Computed values

When NbAs (space group I41md) (on the lattice of NbP) is calculated with MACE-MPA-0 (machine-learned potential), the incompressibility is 345 GPa. As measured, NbAs (tetragonal, I41md) has a bulk modulus of 179.6 GPa (powder, 300 K, high-pressure XRD). When In2GeSiO7 (space group No. 8) is calculated with MACE-MPA-0 (machine-learned potential), the incompressibility is 129 GPa.